First-principles data

- L12 Pt3Mn (Pm-3m): r²SCAN volume 15 Å³/atom; vs experimental value: volume = 14.83 Å³/atom (diffraction)
- Pb4Te3Se (Pm-3m): PBE volume 34 Å³/atom
- Pt (Fm-3m): MACE-MPA-0 (machine-learned potential) volume 16 Å³/atom; vs experimental value: volume = 15.09 Å³/atom (diffraction)
- In<sub>2</sub>AsN (P4/mmm, no. 123): PBEsol volume 18 Å³/atom